First-principles data

- cubic SrTiO3: RPBE (remark: of the electrons alone, at long wavelengths) RI 2.51, optical anisotropy Δn 0.000; vs observed: refractive index = 2.38 (cubic perovskite, single crystal, n0); SrTiO3 (phase not stated): size of the birefringence = 0.0024 (single crystal, fully 18O-substituted, approximate low-temperature maximum, under 1.40 kV/cm along [110], rotating analyzer)
- chalcopyrite CuGaS2: PBE+D3 bulk modulus K 84 GPa; vs observed: bulk modulus = 96 GPa
- NdVO4 [I41/amd]: r²SCAN+rVV10 highest Γ-point phonon frequency including LO-TO splitting 961 cm⁻¹
- ScAg2 [I4/mmm]: LDA formation energy per atom -0.4 eV atom⁻¹
- Nd2Zr2O7 [Fd-3m]: r²SCAN+D4 highest Γ-point phonon frequency including LO-TO splitting 757 cm⁻¹
- hcp Sc [P63/mmc]: B3LYP θD 400 K; vs observed: Debye temperature = 360 K (low-temperature value)
- CsCuZrS3 [Cmcm]: revTPSS cell volume per atom 24 Å³ per atom
- CsH2PO4 [P21/m]: HSE06+D3 θD 254 K
- ScAlO3 perovskite [Pnma]: PBE0 bulk modulus K 229 GPa; vs observed: bulk modulus = 218 GPa (isothermal equation of state from diffraction to 5.2 GPa)
- Pb5(PO4)3Cl [P6_3/m]: PBE+D3 ε_inf 4.39
- LaCuOSe [P4/nmm]: r²SCANh calculated band gap Eg 2.6 eV; vs observed: band gap = 2.82 eV (tetragonal, direct)
- NaBH4 [P4_2/nmc]: rev-vdW-DF2 bulk modulus K 21 GPa; vs observed: bulk modulus = 22.2 GPa (tetragonal)
- Sr2Si5N8 [Pmn2_1]: HSE06+D3 calculated band gap Eg 4.6 eV; vs observed: optical gap = 4.4 eV (approximate, reflection spectrum)
- Bi4O3(BO3)2 [P2_1/c]: r²SCAN+D4 formation energy per atom -1.8 eV atom⁻¹
- α-YAl3: revTPSS cell volume per atom 19 Å³ per atom
- orthorhombic SrPbO3 [Pnma]: r²SCAN0 formation energy per atom -1.9 eV atom⁻¹; vs observed: formation enthalpy = -949.4 kJ/mol (powder, 298.15 K, isoperibol solution calorimetry in 6M HCl)
- AgAsSe2 [R-3m]: PBE unit-cell parameter a 3.921 Å, unit cell dimension c 19.667 Å; vs observed: a = 3.915, c = 20.376 Å (diffraction)
- CdI2-type MgI2: vdW-DF2 cell volume per atom 38 Å³ per atom; vs observed: volume = 34.18 Å³/atom (150 K, diffraction)
- K3CdB5O10 [P21/c]: BLYP (remark: it relaxed far from the starting structure) unit-cell parameter a 8.000 Å, cell parameter along the b axis 19.780 Å, unit cell dimension c 8.668 Å, β 120.86 deg
- Ca2N [R-3m]: optB88-vdW isotropic modulus of rigidity 16.4 GPa, E_iso 42.9 GPa, effective isotropic Poisson ratio 0.307, elastic stiffness c11 105 GPa, elastic stiffness c12 29.3 GPa, elastic stiffness c13 7.0 GPa
- rock-salt CrN [Fm-3m]: r²SCAN0 formation energy per atom -1.0 eV atom⁻¹; vs observed: formation enthalpy = -29.8 kcal/mol (298 K)
- KH3Se2O6 [Pbcn], on the r2SCAN+rVV10 structure: CAM-B3LYP calculated Eg (direct) 9.27 eV; vs observed: optical gap = 4.88 eV (single crystal, 293 K, optical absorption edge)
- calcite-type GaBO3 [R-3c], on the r2SCAN structure: evGW0 calculated Eg (direct) 7.58 eV
- NaCl: r²SCANh cell volume per atom 22 Å³ per atom; vs observed: volume = 22.43 Å³/atom (diffraction)